Calculated properties

1. Pt₂SnZrSe₈ (space group C2/m): LDA (remark: doubtful: it includes the strain energy of another functional's geometry) ΔE relative to the P2/m configuration -8.257 meV/atom
2. TaNi₂LuO₆ (space group R3): HSE06 ΔEf -2.56 eV/atom
3. Cs₃SF (space group Pm3̄m): HSE06 V/N 36.6 A^3/atom
4. MnPtO4 (space group C2/m): BEEF-vdW ΔEf -1.04 eV/atom
5. PtCr₂WC (space group P4/mmm), at the lattice parameters of WCr₂PtN: PBEsol polycrystalline transverse sound velocity 3.519 km s⁻¹, Debye temperature from elastic constants 509.8 K
6. SnWSeS₃, two-dimensional (2D) nanosheet: HSE12s (remark: doubtful) work function Φ 5.84 eV
7. Ga₂SeSTe (space group Cc), +4.5% shear deformation between [010] and [001]: LAK E_onset (α = 10 μm⁻¹) 2.868 eV, optical reflectivity at a wavelength of 589 nm 22.10 %, n(589 nm) 2.775, extinction coefficient at 589 nm 0.000, n(193 nm) 2.006, extinction coefficient at 193 nm 1.809
8. SnNi₂PtSc₄ (space group R3̄m): HSEsol V/N 17.5 A^3/atom
9. RuMnV₄ (space group P4/mmm): SCAN N(E) within ~0.2 eV of EF 0.586 states/eV per atom
10. AlBN₂ (space group P4̄m2), (110) biaxial strain, ε = -1.5%: WC (remark: doubtful) directional harmonic mean hole mass ⟨1/mh*⟩⁻¹ 0.891 m_0
11. cubic Mn₇LaO₁₂: N12 N(E) within ~0.4 eV of EF 0.603 states/eV per atom, near-EF spin polarization -39.75 %, max. atomic spin moment ms 3.641 μB; vs measured: Mn7LaO12 (monoclinic quadruple perovskite I2/m, C2/m): ordered moment 3.86 μB (for Mn, 1.5 K, neutron powder diffraction)
12. ThNa₂F₆ (space group Immm): r2SCAN-L ΔEf -3.69 eV/atom